Calculated properties

A neutral vacant N site (next to 3 Si) in ordered Ge1.5Si1.5N4 (P-6) (28-atom supercell) was studied in GGA-PBE (remark: doubtful), where its total spin magnetic moment of the cell equals 1 μ_B.

Within PBE+D3(BJ), TaNbS2Se2 (C2/m) is found to have a volume of 20 Å^3/atom.

Within rSCAN, a two-dimensional crystal of Sn2Ge2S5Se3 (remark: doubtful) is found to have an ionization potential (IP) of 6.2 eV.

boron nitride (P-6m2) was studied in r2SCAN meta-GGA, where its calculated Eg equals 4.9 eV. In experiments on it, the optical gap is 6.04 eV (deep-UV cryogenic micro-photoluminescence of the exciton).

An Al substitutional on Pb in PbFe2SnO6 (R3) (substitution level 1/4) was studied in GGA-PBEsol, where its energy of substitution equals -3.1 eV.

K4AgAuSbAs (Cm) was studied in mBJ, where its electron effective mass equals 0.45 m_e.

Within GGA-PBEsol, an Y substitutional on Ca in insoluble anhydrite (calcium sulphate) (dopant: Y, 16.7%) (remark: doubtful: the moment doesn't fit the electron count, so bands are partly filled on this k-mesh) is found to have a total spin magnetic moment of the cell of 0.839 μ_B and a maximum local spin moment of 0.529 μ_B.

A neutral Ir vacancy in IrPtSi2 (P21/m) (32-atom cell, from the pure elements) was studied in GGA-PBEsol, where its defect formation energy equals 2.4 eV.